β-RuP4 [P-1] | PET-OMAD-S (machine-learned potential) | formation energy -0.52 eV/atom
Se1 Zn1 [P42/mnm, No. 136] | hybrid DFT (HSE06) | calculated widest gap near the Fermi level 2.551 eV | calculated gap between filled and empty levels 2.551 eV; vs observed: Se1 Zn1 (F-43m): band gap = 2.7 eV (p-type)
Bi2 Li4 Sr1(11-20) slab [R-3m, No. 166], 7.2-Å-thick slab | hybrid DFT (HSE06) | calculated smallest direct gap 0.894 eV
MgPtNiAl [F-43m], (110) surface, 12.8 Å film | r2SCAN+rVV10 | surface energy 1.58 J/m2
Cu7 Pt5 [P3m1, No. 156] | DFT (PBEsol) | density of states within about 0.4 eV of the Fermi level 0.532 states/eV per atom
Ag1 Al4 Ni3 [P4/mmm, No. 123], neutral antisite Al on the Ag sublattice, 32-atom supercell, referenced to the pure elements | r2SCAN+rVV10 | formation energy 0.52 eV
F6 In1 Ni1(10-10) slab [R-3, No. 148], 7.3-Å-thick slab | hybrid DFT (HSE06) (remark: doubtful: the cells may be in different spin or electronic states, so their differences needn't come from the stated change) | calculated band gap 2.81 eV
Bi1 Ga1 O6 Te1 [P312, No. 149] | HSEsol+SOC | calculated smallest direct gap 2.976 eV | hole mass (harmonic mean over directions) 0.539 m_e; vs observed: band gap = 3.49 eV (298 K, UV-vis diffuse reflectance)
Cl6 Cs1 V1(110) slab [F-43m, No. 216], 14.2-Å-thick slab | hybrid DFT (HSE06) | calculated band gap 2.07 eV
Cd2 Mg1 S3 [Cm, No. 8], neutral Cd vacancy defect (site 2 of 4), 36 atoms/cell | DFT (r2SCAN) | net spin moment of the cell 2 μB | largest spin moment on one atom 0.303 μB
TlMnVCl6 [P312], (11-20) surface, 9.5 Å film | DFT (r2SCAN) | net magnetic moment 0.78 μB/atom
N3 Nb1 Ti1 W1 [P-6, No. 174], neutral antisite W on the Ti sublattice, 36 atoms/cell | DFT (r2SCAN) | mean outward shift of the defect site's first shell of neighbours -0.013 Å | largest shift of a host atom 0.026 Å
Br1 Mo3 S3 [R-3, No. 148], neutral Br vacancy defect, 28 atoms/cell | hybrid DFT (HSE06) | density of states within about 0.4 eV of the Fermi level 0.411 states/eV per atom
Au1 Mn1 Pd14 [P4/mmm, No. 123], neutral Pd vacancy defect (site 2 of 5), 32 atoms/cell | DFT (r2SCAN) | mean outward shift of the defect site's first shell of neighbours -0.037 Å | largest shift of a host atom 0.044 Å
F6 Pd1 Zn1(11-20) slab [R-3, No. 148], 7.5-Å-thick slab | HISS | ionization energy 11.36 eV
Mg1 S4 Y8(101) slab [I4/m, No. 87], 3.7-Å-thick slab | DFT (r2SCAN) (remark: doubtful: it includes the strain energy of another functional's geometry) | surface energy 1.22 J/m2